Simulation summary

crystal; space group; case; theory; result; measured
FePoBr6; P-1; -; r2SCAN+U+rVV10; net spin moment 0.0 μB/atom; -
RhNiO4; I4_1md; -; r2SCAN+U; g(EF) 0.47 per eV per atom; -
ilmenite-type KSbO3; -; -; r2SCAN; "⟨q_Bader⟩(K) 0.87 e; ⟨q_Bader⟩(Sb) 3.01 e; ⟨q_Bader⟩(O) -1.29 e"; -
ScAu2Al4; Pnma; -; r2SCAN; "Drude plasma frequency 3.30 eV; square root of the mean-square Fermi velocity 5.28 ×10⁵ m/s; resistivity–mean free path product (ρλ) 25.5 ×10⁻¹⁶ Ω m²; smallest principal plasma frequency 1.99 eV; ħω_p (max) 4.61 eV; ρ × λ (best axis) 13.0 ×10⁻¹⁶ Ω m²"; -
TcRbCl6; R-3m; -; r2SCAN+rVV10; "bare conduction-electron plasma energy Ep 0.91 eV; smallest principal Drude plasma energy ħω_p 0.73 eV; lowest plasmon energy ħω_pl 22.93 eV; solar energy absorption of an opaque layer 83 %; daylight transmittance of a 10 nm film 69 %; spectral width of the indefinite-permittivity range 0.00 eV"; -
BiAl2La5; I4/mcm; -; r2SCAN; "Al–Al nearest-neighbor distance 2.81 Å; distance between the nearest lanthanum and aluminum atoms 3.26 Å; distance between the nearest lanthanum and bismuth atoms 3.48 Å"; -
TmSmRb2S4; P2/m; -; r2SCAN+rVV10; "hole effective mass along a 0.63 m_0; b-axis hole mass mh,b 0.63 m_0; mh* (⊥ ab plane) 4.2 m_0"; -
Sr3Si2As4; C2/c; -; r2SCAN+rVV10 shifted to the HSE06 gap; "static refractive index n(0) 2.93; optical permittivity ε_opt 8.59; optical constant n at 589 nm 3.60; long-wavelength birefringence 0.227; birefringence at 589 nm 0.383; direct absorption edge (α = 1 μm⁻¹) 1.89 eV"; -
Ga4Co5V; P4/mmm; -; r2SCAN; E_form -0.2 eV/atom; -
Cs6K7; P63/mmc; -; r2SCAN; E_form 0.0 eV/atom; -
Cu3SbSe3; Pnma; -; HSE06; "calculated direct band gap 1.52 eV; calculated energy gap including spin-orbit interaction 1.27 eV; calculated spin-orbit-corrected direct band-gap energy 1.47 eV"; band gap 0.95 eV (powder, 295 K, optical absorption edge)
CuRuLa2N; P4/mmm; -; r2SCAN; "shear modulus 42.0 GPa; E 111 GPa; Poisson's coefficient ν 0.32; density 7.28 g/cm³; bulk modulus under hydrostatic loading 98.6 GPa; elastic anisotropy (universal index) 2.3"; -
MgZn2Ga; Cmcm; -; r2SCAN; "⟨q_Bader⟩(Mg) 1.59 e; ⟨q_Bader⟩(Zn) -0.39 e; ⟨q_Bader⟩(Ga) -0.81 e"; -
Zr3C2; R-3m; -; r2SCAN; "elastic stiffness C11 345 GPa; elastic stiffness C12 80.6 GPa; elastic stiffness C13 51.5 GPa; elastic stiffness C33 254 GPa; elastic stiffness C44 26.6 GPa; elastic stiffness C14 -12.4 GPa"; -
Ba5Ge2Sb; I4/mcm; -; r2SCAN; "average Bader volume per Ba atom 33.6 Å3; average Bader volume per Ge atom 41.9 Å3; average Bader volume per Sb atom 58.9 Å3"; -
Ba3Sb2O8; R-3m; Mössbauer signal from 121Sb nuclei; r2SCAN; "antimony isomer shift referenced to InSb 6.26 mm/s; signed quadrupole coupling constant (QCC) of Sb 0.60 mm/s; principal EFG component Vzz at the Sb site -1.37 ×10²¹ V/m²; Sb quadrupolar asymmetry parameter ηQ 0.00"; -